Computed values

When gallium(III) phosphide in P4₂/mnm is calculated with DFT (PBEsol), the cell volume per atom is 21.2 A^3/atom. In the lab, GaP (F-43m) shows a volume of 20.24 Å³/atom (diffraction).
When SnSi₂Ge₃ in I4̄m2 ([001] axis strained uniaxially by -2%) is calculated with DFT (PBEsol), the cell volume per atom is 23.3 A^3/atom.
When Mg₂Zn₃SSe₄ in R3m ((101̄0) biaxial strain, ε = +0.8%) is calculated with r²SCAN+D3(BJ), the cell volume per atom is 23.2 A^3/atom.
When NbW₂C₂N in Amm2 is calculated with PET-OMAD-S (machine-learned potential), the cell volume per atom is 10.5 A^3/atom.
When VRuSi in P6₃/mmc is calculated with hybrid DFT (HSE06), the cell volume per atom is 12.8 A^3/atom.
When Ir₆Ge₂Si in P6̄ is calculated with MACE-MPA-0 (machine-learned potential), the cell volume per atom is 14.7 A^3/atom.
When Cd₃PbS₃Te in P3m1 is calculated with DFT (r2SCAN), the cell volume per atom is 30.1 A^3/atom.
We ran HSE06+D3(BJ) on HfZrS₃Te in P3m1 and found that its cell volume per atom is 22.9 A^3/atom.
When Hf₂TaSe₄Te₂ in P3m1 ([11̄00] axis strained uniaxially by -1%) is calculated with rVV10, the cell volume per atom is 26.4 A^3/atom.
We ran optB88-vdW on Rb₂RuClBr₅ in I4mm and found that its cell volume per atom is 30.0 A^3/atom.
We ran LAK on Sc₃TlC in Pm3̄m and found that its cell volume per atom is 19.3 A^3/atom.
When ScIn₃GaN₅ in R3m ((0001) biaxial strain, ε = -2.25%) is calculated with PET-MAD-S 1.6+D3(BJ) (machine-learned potential), the cell volume per atom is 14.0 A^3/atom.